Na5Ca2Al(PO4)4 (Cc), (111) surface by r2SCAN (remark: perhaps lowered by a distortion) -> surface energy σ 0.87 J/m^2
lanthanum gadolinium oxide (La2GdO3) (P-3m1) by r2SCAN -> largest atomic magnetic moment 6.89 μB, volume magnetization μ0M 0.00 T, absolute DOS spin polarization at EF 0.00 %, energy by which FM order is favored over the best competing order -12 meV per magnetic atom
LiGdCl4 (I41/a) by r²SCAN+rVV10 -> ΔEf -2.49 eV per atom
Li4Ni3Sn3Nb2O16 (Cm) by r²SCAN+U -> calculated Eg 2.57 eV
Rh2P (Fm-3m) by r2SCAN -> magnetic moment per atom 0.00 Bohr magnetons per atom
gibbsite aluminum hydroxide (P21/c) by the RPA on formation and cohesion (on r²SCAN's orbitals) -> ΔEf^RPA -1.90 eV per atom, atomisation energy per atom within the random phase approximation (RPA) 4.41 eV per atom; vs experimental value: formation enthalpy -612.8 kcal/mol for Al2O3(H2O)3 (α-Al2O3·3H2O, 298 K), cohesive energy 716.42 kcal/mol (enthalpy of atomisation at 298.15 K)
(121) orthorhombic tin tungstate surface by r2SCAN -> surface energy σ 0.40 J/m^2
cesium mercury selenide (Cs2HgSe2) (Pbam) by HSE06 -> calculated smallest direct band-gap energy Eg,dir 2.88 eV; vs experimental value: optical gap 3.0 eV (at an unstated temperature, by diffuse reflectance, on a powder)
barium strontium oxide (Ba4SrO5) (I4/m) by diffusion Monte Carlo on cohesion (with LDA's fixed nodes, against r²SCAN) -> diffusion Monte Carlo correction to the cohesive energy -0.04 eV per atom
GdInO3 (P63cm) by HSE06 -> calculated smallest direct band-gap energy Eg,dir 3.71 eV, density 7.39 g/cm3, energy relative to competing phases -9 meV per atom
SrInI3 (Cmcm) by r²SCAN+rVV10 -> first-stage gravimetric iodine release capacity 21.8 %
TiF3 (C2/c) by r²SCAN+U+rVV10 -> ΔEf -3.68 eV per atom; vs experimental value: TiF3 (R-3c): formation enthalpy -1412.1 kJ/mol (298 K)
indium bismuth arsenide (In2BiAs) (I-42d), (110) slab by r2SCAN -> ionization energy 4.65 eV
ilmenite-type zinc metastannate by r2SCAN -> magnetic moment per atom 0.00 Bohr magnetons per atom
silver zinc tin telluride (Ag2ZnSnTe4) (I-4), (114) slab by r²SCAN+rVV10 (remark: perhaps lowered by a distortion) -> surface energy σ 0.45 J/m^2
CuSbSe (Pbcn), (001) surface by r2SCAN -> surface energy σ 0.36 J/m^2
RbGeH (P21/m) by r2SCAN -> ΔEf -0.22 eV per atom
dizirconium silicide (I4/mcm) by phonons alone in r²SCAN, at 300 K -> mean free path of conduction electrons at 300 K with the r2SCAN meta-GGA 9.9 nm
LaAl4 intermetallic (I4/mmm) by r2SCAN -> modulus of elasticity in shear 29 GPa, tensile modulus 77 GPa
Zr2Al3 intermetallic (Fdd2) by r2SCAN -> density 4.70 g/cm3, energy relative to competing phases 8 meV per atom, cohesive energy of the solid 5.00 eV per atom, Fermi-level density of states 0.49 per eV per atom; vs experimental value: density 4.7 g/cm³ (X-ray density)
Cu2B2Se3S (C2) by AFQMC on cohesion (against r²SCAN) -> auxiliary-field quantum Monte Carlo correction to the cohesive energy 0.00 eV per atom
iron gallium germanide (FeGaGe) (Fddd) by r2SCAN -> bulk modulus B 85 GPa
(112) B10F12 surface (I41/a) by r²SCAN+rVV10 -> surface energy σ 0.15 J/m^2
KSbO3-type La3Ir3O11 by r2SCAN (remark: the magnetic order is undecided) -> largest atomic magnetic moment 0.44 μB, volume magnetization μ0M 0.03 T, absolute DOS spin polarization at EF 41 %, energy by which FM order is favored over the best competing order -12 meV per magnetic atom